Computed values

HSEsol run on ScPd7Ga2 (I4/mmm), Li substituting for Pd (4-fold site), 14.3% Li finished: density of electronic states g(E) within roughly 0.4 eV on either side of the Fermi level = 0.266 states/eV per atom
r2SCAN+rVV10 run on ZnIr2Sn2 (No. 164), (10-11) facet, slab thickness = 12.4 Å finished: theoretical band gap = 0.00 eV
PBEsol run on V2Cu3Au (Pm) finished: mean atomic volume = 13.0 Å3/atom
HISS run on Pt4S3Se5, sheet (remark: doubtful) finished: VBM depth below vacuum = 6.57 eV
PBEsol run on Ta2NbWC3 (No. 160) finished: C33 = 527.6 GPa, C44 = 143.9 GPa, Poisson's ratio (Voigt–Reuss–Hill average) = 0.280, longitudinal wave velocity of the polycrystalline aggregate = 6.220 km s⁻¹, aggregate shear-wave velocity VS = 3.440 km s⁻¹, elastic Debye temperature θD = 500.6 K
PBEsol run on AuCuF6 (No. 14), (110) facet, slab thickness = 8.6 Å finished: nearest-neighbor distance averaged over all atoms = 1.891 angstrom, vertical distance between the film's topmost and bottommost nuclei = 8.925 angstrom, shortest interatomic distance = 1.740 angstrom
LDA run on LaPtAuGa2 (P4/nmm), (110) surface, 8.7 Å film finished: electron work function = 4.19 eV
PBEsol run on BiAs3 (No. 166), (0001) facet, slab thickness = 3.7 Å finished: nearest-neighbor distance averaged over all atoms = 2.612 angstrom, vertical distance between the film's topmost and bottommost nuclei = 1.490 angstrom, shortest interatomic distance = 2.531 angstrom
r²SCAN run on La6In2C (No. 225), Cd_In center, 1 of 8 replaced finished: a-axis lattice constant = 10.34 angstrom, average distance from the dopant site to its 12 nearest neighbors = 3.674 angstrom, volume change per atom = -0.037 %
r2SCAN+rVV10 run on tin telluride (No. 62) (remark: doubtful: the gap is so narrow that the bands may be inverted) finished: direction-averaged hole mass mh (harmonic mean) = 0.227 m_0; vs experiment: SnTe (distorted NaCl): hole mass = 0.07 m_e
HSEsol run on RhTeCl (No. 12), sheet, 1-layer finished: theoretical band gap = 2.24 eV; vs experiment: bulk RhTeCl (C2/m): band gap = 0.7 eV (295 K, transmission EELS excitation onset)
PBEsol run on LaAg4Sn (No. 216), V_La[0] center, supercell size: 24 atoms finished: density of electronic states g(E) within roughly 0.4 eV on either side of the Fermi level = 0.298 states/eV per atom